Simulation summary

formula & symmetry & system & functional & result & experiment \\
\hline
RuCoPd2Si8 & P4mm & +3% biaxial strain in the (001) plane, other dimensions held & DFT (PBEsol) & mean distance to the nearest neighbour 2.432 Å; shortest distance from Si to its first shell of neighbours 2.329 Å; longest distance from Si to its first shell of neighbours 2.924 Å & - \\
Co$_4$HfZrSi$_4$ & Cmmm & - & DFT (PBE) & density of states within about 0.2 eV of the Fermi level 0.511 states/eV per atom & - \\
MgZnO2 & P3m1 & +2.4% biaxial strain in the (0001) plane & HSE06@PBE & calculated smallest direct gap 3.418 eV & MgZnO2 (alloy, P63mc): band gap 4.5 eV (film) \\
AuBr & I4$_1$/amd & under 4 GPa & DFT (PBE) & hole mass (harmonic mean over directions) 0.315 m_e & - \\
α-MnTe & P63/mmc & -3% biaxial strain in the (0001) plane & DFT (PBE) & lattice constant a 3.964 Å; lattice constant c 6.571 Å; density 6.778 g/cm³; mean distance to the nearest neighbour 2.817 Å; shortest distance from Mn to its first shell of neighbours 2.817 Å; longest distance from Mn to its first shell of neighbours 3.286 Å & unstrained MnTe (P63/mmc): a = 4.145, c = 6.71 Å (298 K, synchrotron powder XRD); unstrained MnTe (hexagonal, P63/mmc): density 6 g/cm³ (298 K) \\
BaTiTe$_3$ & P6$_3$/mmc & -1% isotropic strain within the (0001) plane & DFT (PBE) & volume 32 Å³ per atom & - \\
Ti$_2$TaHfSi$_4$ & Pmmm & - & PET-MAD-S 1.6 (machine-learned potential) & volume 16 Å³ per atom & - \\
La$_2$Si$_2$O$_7$ & P2$_1$/m & - & DFT (r2SCAN) & density 4.545 g/cm³; mean distance to the nearest neighbour 1.758 Å; lattice constant a 5.125 Å; lattice constant b 8.666 Å; lattice constant c 7.614 Å; β of the conventional cell 105.5 ° & La2Si2O7 (type G (pseudo-orthorhombic, P21/n), P21/c): density 4.71 g/cm³ (powder, X-ray density) \\